{"formula": "InZnIO₆", "sg": "P312", "xc": "r2SCAN+rVV10", "density [g/cm³]": 6.46, "cohesive energy [eV/atom]": 3.64}
{"formula": "Nb₃Sb₄Te₃ (2 1 1)", "sg": "Im3̄m", "xc": "r²SCAN", "surface energy [J/m²]": 0.8}
{"formula": "CsRb2BN2", "sg": "P63/mmc", "xc": "HSE", "theoretical least direct gap [eV]": 2.76}
{"formula": "10^18.93 cm⁻³ Na-doped SnSe from growth at 345 °C and anion share 1", "xc": "Our DFT code (r2SCAN)", "log10 of the holes per cm³": 19.57, "acceptor level [eV]": 0.00104, "supersaturation [eV]": -0.226}
{"formula": "zinc hydroxide (Zn(OH)₂)", "sg": "P2₁2₁2₁", "case": "(0 0 1) surface", "xc": "r2SCAN+rVV10", "surface energy [J/m²]": 0.8}
{"formula": "SrPdO2", "sg": "P4/mmm", "xc": "r²SCAN", "formation energy [eV per atom]": -1.8}
{"formula": "SrCo2Ge2", "sg": "I4/mmm", "xc": "GGA-PBE", "formation energy [eV per atom]": -0.4}
{"formula": "Ru₂LaSi₂", "sg": "I4/mmm", "xc": "r2SCAN+rVV10", "formation energy [eV per atom]": -0.9}
{"formula": "ZrCaCsF₇", "sg": "Cmcm", "xc": "r²SCAN", "volume [Å³ per atom]": 17}
{"formula": "Nb₂O₄BrCl (0 1 0)", "sg": "Pmn2₁", "xc": "band alignment in G0W0 (on r2SCAN's bands)", "ionisation energy by G0W0 at the most stable face [eV]": 9.03, "electron affinity by G0W0 [eV]": 5.53}
{"formula": "samarium oxide (Sm₂O₃)", "sg": "Cmc2₁", "xc": "the Hubbard-I limit (on PBEsol, with multiplets scaled to measurement)", "f ion's valence in the Hubbard-I limit": 3, "energy to bring an electron from the filled bands into the f shell, in the Hubbard-I limit [eV]": 4.4}
{"formula": "Ba₂YNbO₇", "sg": "Cm", "xc": "r²SCAN", "magnetic moment [μB per atom]": 0.0}
{"formula": "Th₃O₄Se₂", "sg": "I4/mmm", "xc": "r²SCAN", "formation energy [eV per atom]": -3.5}
{"formula": "Al₂Re₂Li", "sg": "I4/mmm", "xc": "r2SCAN+rVV10", "magnetic moment [μB per atom]": 0.0}
{"formula": "Ba₂Li₂Ge₃", "sg": "Cmcm", "xc": "GGA-PBE", "volume [Å³ per atom]": 26}
{"formula": "GaTeCl", "sg": "Pnnm", "xc": "r2SCAN+rVV10", "density-of-states mass of the electrons [mₑ]": 1.43, "electron mass in the lightest direction [mₑ]": 0.20, "electron mass in the heaviest direction [mₑ]": 3.72, "electrons' distance to the next band at their edge [eV]": 0.15, "density-of-states mass of the holes [mₑ]": 0.72, "hole mass in the lightest direction [mₑ]": 0.20}
{"formula": "AgPdSrBa", "sg": "F4̄3m", "xc": "r2SCAN+rVV10", "density [g/cm³]": 6.37, "energy above competing phases [meV/atom]": 67, "cohesive energy [eV/atom]": 3.29, "states at Fermi level [per eV per atom]": 0.55}
{"formula": "Ta₃Na₂Se₆ (0001)", "sg": "P6̄2m", "case": "another cut", "xc": "GGA-PBE", "surface energy [J/m²]": 0.5}
{"formula": "B in Si(001) at +3% strain under As at Δμ = −0.06 eV", "xc": "Our DFT code (r2SCAN)", "surface energy [J/m²]": 0.581, "clearing potential [eV]": -0.908, "mean surface stress [N/m]": 2.01, "distance to a phase boundary [eV]": 0.79, "segregation energy [eV]": 0.122}
{"formula": "IrRhB₂", "sg": "P6̄m2", "xc": "r²SCAN", "volume [Å³ per atom]": 10}
{"formula": "ScCu4Al6Si2H", "sg": "Imm2", "xc": "r²SCAN", "theoretical band gap [eV]": 0.0}
{"formula": "MgB₂H₂F₆", "sg": "P3̄", "case": "gap: HSE06, wavelength: 589, thickness: 500", "xc": "r2SCAN with independent particles and HSE06's gap, at 589 nm", "refractive index at 589 nm, if that lies below the direct gap": 1.35, "birefringence at 589 nm, if that lies below the direct gap": 0.005}
{"formula": "half-Heusler PtMgSb (1 1 0)", "sg": "F4̄3m", "xc": "r²SCAN", "surface energy [J/m²]": 1.0}
{"formula": "TaHfN₂ (101̄4)", "sg": "R3̄m", "xc": "r²SCAN", "remark": "on (10−14), nearest to N and Ta", "energy of CH4's fragments side by side in r2SCAN [eV]": 0.74}
{"formula": "Nb₃TiS₆", "sg": "P6₃22", "xc": "DFT-LDA", "formation energy [eV per atom]": -1.4}
{"formula": "10^18.3 cm⁻³ P-doped ZnTe from growth at 625 °C and anion share 0.8", "xc": "VASP (PBEsol with hybrid band edges)", "remark": "in holes, at the solubility limit", "log10 of the doping limit per cm³": 17.62}
{"formula": "Cd₃PCl₃", "sg": "Pm3̄m", "xc": "r2SCAN+rVV10", "magnetic moment [μB per atom]": 0.0}
{"formula": "Si(NMe2)4, 250 °C", "xc": "Our DFT code (PBE-D3)", "saddle energy on oxide [eV]": 0.47, "reaction energy on oxide [eV]": -0.76, "log10 of the selectivity for oxide": 8.03}
{"formula": "Rh₂BaP₂", "sg": "I4/mmm", "xc": "r²SCAN", "volume [Å³ per atom]": 20}
{"formula": "Ca₃Si₄ (1 2 1)", "sg": "Immm", "xc": "r²SCAN", "work function [eV]": 3.5}
{"formula": "10^20 cm⁻³ Nb-doped MoS₂ from growth at 1100 °C and anion share 0.9", "xc": "HSE06 defect energies with mass action", "log10 of the holes per cm³": 19.01, "log10 of the solubility per cm³": 20.69, "supersaturation [eV]": -0.605}
{"formula": "zinc-doped CuGaSe₂ containing 10 mol% CuInSe₂, with a dopant concentration of 10^15 cm⁻³, after growth in 10^0 bar of hydrogen at 580 °C, copper share 0.8 and anion share 1 followed by annealing at 350 °C", "xc": "VASP (PBEsol with hybrid band edges)", "log10 of the holes per cm³": 17.95, "log10 of the compensating charge per cm³": 20.03, "supersaturation [eV]": -1.16}